DFT results

In4ClI3 [Cmmm], neutral I-on-Cl antisite, 32-atom cell by DFT-HSE06 (remark: doubtful: the cell's symmetry or starting geometry may have kept it from a lower structure) → theoretical widest band gap in the vicinity of the Fermi level 1.482 eV, theoretical energy gap between occupied and unoccupied states 1.482 eV
Ga<sub>2</sub>Al<sub>2</sub>AsSb<sub>3</sub> [C2] by DD-RSH-CAM+SOC → theoretical widest band gap in the vicinity of the Fermi level 1.066 eV, theoretical energy gap between occupied and unoccupied states 1.066 eV
In<sub>5</sub>Ga<sub>2</sub>P<sub>7</sub> [R3m] by AK13 → theoretical widest band gap in the vicinity of the Fermi level 1.465 eV, theoretical energy gap between occupied and unoccupied states 1.465 eV
Ga<sub>4</sub>B<sub>3</sub>P<sub>7</sub> [Cm] by r²SCAN+D3(BJ) → theoretical widest band gap in the vicinity of the Fermi level 0.832 eV, theoretical energy gap between occupied and unoccupied states 0.832 eV
Pb<sub>6</sub>Sn<sub>2</sub>Se<sub>2</sub>AsTe<sub>5</sub> [Cm], short dopant–dopant distance by DFT-HSE06 → theoretical widest band gap in the vicinity of the Fermi level 0.354 eV, theoretical energy gap between occupied and unoccupied states 0.000 eV
Ba<sub>2</sub>LaNbO<sub>6</sub> [R-3] by DFT-HSE06 → theoretical widest band gap in the vicinity of the Fermi level 4.685 eV, theoretical energy gap between occupied and unoccupied states 4.685 eV
YSc<sub>2</sub>AlN<sub>4</sub> [R-3m], neutral Al-on-Y antisite defect (Al<sub>Y</sub>), periodic cell with 32 atoms by DFT-r2SCAN → theoretical widest band gap in the vicinity of the Fermi level 0.774 eV, theoretical energy gap between occupied and unoccupied states 0.774 eV
In<sub>3</sub>Ga<sub>2</sub>N<sub>5</sub> [I-4m2] by r²SCAN+rVV10 → theoretical widest band gap in the vicinity of the Fermi level 0.417 eV, theoretical energy gap between occupied and unoccupied states 0.417 eV
CdZn<sub>2</sub>Te<sub>3</sub> [Cc] by DFT (LDA) → theoretical widest band gap in the vicinity of the Fermi level 0.786 eV, theoretical energy gap between occupied and unoccupied states 0.786 eV
W3MoS3Se5 [P3m1], neutral Se vacancy (site 5 of 5), 36-atom cell by r²SCAN+D3(BJ) → theoretical widest band gap in the vicinity of the Fermi level 0.453 eV, theoretical energy gap between occupied and unoccupied states 0.453 eV
Ga<sub>2</sub>Al<sub>2</sub>PAs<sub>3</sub> [Fmm2], neutral As self-interstitial (As<sub>i</sub>), periodic cell with 40 atoms by r²SCAN+rVV10 → theoretical widest band gap in the vicinity of the Fermi level 0.556 eV, theoretical energy gap between occupied and unoccupied states 0.000 eV
CdZn<sub>3</sub>S<sub>2</sub>Se<sub>2</sub> [Amm2] by DFT-r2SCAN → theoretical widest band gap in the vicinity of the Fermi level 1.756 eV, theoretical energy gap between occupied and unoccupied states 1.756 eV
Sn<sub>3</sub>Ge<sub>3</sub>Si<sub>10</sub> [Cm], As dopant on a Ge site (As<sub>Ge</sub>) (site 1 of 3), site fraction 1/6 by DFT-HSE06 → theoretical widest band gap in the vicinity of the Fermi level 0.548 eV, theoretical energy gap between occupied and unoccupied states 0.000 eV
Sr<sub>2</sub>RuAlO<sub>6</sub> [Fm-3m], La dopant on a Sr site (La<sub>Sr</sub>), site fraction 1/8 by SCAN+rVV10 (remark: not the ground state) → theoretical widest band gap in the vicinity of the Fermi level 0.471 eV, theoretical energy gap between occupied and unoccupied states 0.000 eV
BaCu<sub>2</sub>Te<sub>2</sub> [Pnma], Se dopant on a Te site (Se<sub>Te</sub>) (site 1 of 2), site fraction 1/16 by GW (G0W0@r²SCAN) → theoretical widest band gap in the vicinity of the Fermi level 1.017 eV, theoretical energy gap between occupied and unoccupied states 1.017 eV
Sr<sub>3</sub>GeO<sub>5</sub> [P-43m], neutral vacant Sr site (Vac<sub>Sr</sub>), periodic cell with 36 atoms by Hartree-Fock (remark: doubtful) → theoretical widest band gap in the vicinity of the Fermi level 11.66 eV
K<sub>2</sub>NaAlP<sub>2</sub> [Ibam], Hg dopant on a Na site (Hg<sub>Na</sub>), 10% Hg doping by RS-DDH → theoretical widest band gap in the vicinity of the Fermi level 1.055 eV, net magnetic moment of the simulation cell (spin only) 1 μ_B, maximum atom-resolved spin moment 0.183 μ_B
BaLaNO [Pmc21] by HISS+SOC → theoretical widest band gap in the vicinity of the Fermi level 2.422 eV, theoretical energy gap between occupied and unoccupied states 2.422 eV, G<sub>VRH</sub> 12.35 GPa, Hill Young's modulus E<sub>H</sub> 34.22 GPa, Poisson's ratio (Hill) 0.385
RbLiZnO<sub>2</sub> [C2/m], S dopant on an O site (S<sub>O</sub>) (3-fold site), 12.5% S doping by N12-SX → theoretical widest band gap in the vicinity of the Fermi level 3.731 eV, theoretical energy gap between occupied and unoccupied states 3.731 eV
Cu<sub>2</sub>CdGeS<sub>2</sub>Te<sub>2</sub> [C2] by DFT-HSE06 → theoretical widest band gap in the vicinity of the Fermi level 1.142 eV, theoretical energy gap between occupied and unoccupied states 1.142 eV
Na<sub>2</sub>SiTeO<sub>6</sub> [R3] by TM → theoretical widest band gap in the vicinity of the Fermi level 3.773 eV, theoretical energy gap between occupied and unoccupied states 3.773 eV
GaAl<sub>3</sub>P<sub>2</sub>Sb<sub>2</sub> [Amm2] by DFT-PBEsol → theoretical widest band gap in the vicinity of the Fermi level 0.388 eV, theoretical energy gap between occupied and unoccupied states 0.388 eV
CoAsO<sub>4</sub> [Imma], Ge dopant on an As site (Ge<sub>As</sub>), site fraction 1/4 by DFT-r2SCAN → theoretical widest band gap in the vicinity of the Fermi level 1.669 eV, theoretical energy gap between occupied and unoccupied states 0.000 eV
Sr2AlSbO6 [Fm-3m], neutral Sr vacancy, 40-atom cell by DFT-PBEsol → theoretical widest band gap in the vicinity of the Fermi level 2.177 eV, theoretical energy gap between occupied and unoccupied states 0.000 eV
CaAg<sub>2</sub>SnS<sub>4</sub> [I-42m], neutral vacant Ag site (Vac<sub>Ag</sub>), periodic cell with 32 atoms by DFT-HSE06 → theoretical widest band gap in the vicinity of the Fermi level 2.155 eV, theoretical energy gap between occupied and unoccupied states 0.000 eV
β-vanadium pentoxide, Gd dopant on a vanadium site (Gd<sub>V</sub>) (9-fold site), site fraction 1/8 by rVV10 → theoretical widest band gap in the vicinity of the Fermi level 1.108 eV, theoretical energy gap between occupied and unoccupied states 1.108 eV [observed: undoped V2O5 (orthorhombic Pmmn): optical gap = 2.08 eV (powder, 300 K, UV-vis diffuse reflectance)]
Cd<sub>3</sub>S<sub>2</sub>Te [P6<sub>3</sub>mc] by DFT-HSE06 → theoretical widest band gap in the vicinity of the Fermi level 0.829 eV, theoretical energy gap between occupied and unoccupied states 0.829 eV
Cs<sub>2</sub>LiCoC<sub>6</sub>N<sub>6</sub> [Fm-3m], neutral C self-interstitial (C<sub>i</sub>), periodic cell with 32 atoms by DFT-HSE06 → theoretical widest band gap in the vicinity of the Fermi level 3.699 eV, theoretical energy gap between occupied and unoccupied states 3.699 eV, net magnetic moment of the simulation cell (spin only) 2 μ_B
BaPdCl<sub>4</sub> [Pbcn], Cu dopant on a Pd site (Cu<sub>Pd</sub>), site fraction 1/4 by DFT-PBEsol (remark: doubtful) → theoretical widest band gap in the vicinity of the Fermi level 2.365 eV
Ga7Te10 [R32] by B3LYP → theoretical widest band gap in the vicinity of the Fermi level 1.994 eV, theoretical energy gap between occupied and unoccupied states 1.994 eV
InGa3P4 [P-4m2] by DFT-HSE06 → theoretical widest band gap in the vicinity of the Fermi level 2.160 eV, theoretical energy gap between occupied and unoccupied states 2.160 eV
zinc-blende beryllium sulfide, Ge dopant on a S site (Ge<sub>S</sub>), site fraction 1/27 by mBEEF → theoretical widest band gap in the vicinity of the Fermi level 1.589 eV, theoretical energy gap between occupied and unoccupied states 0.000 eV [observed: undoped BeS (F-43m): band gap = 5.5 eV]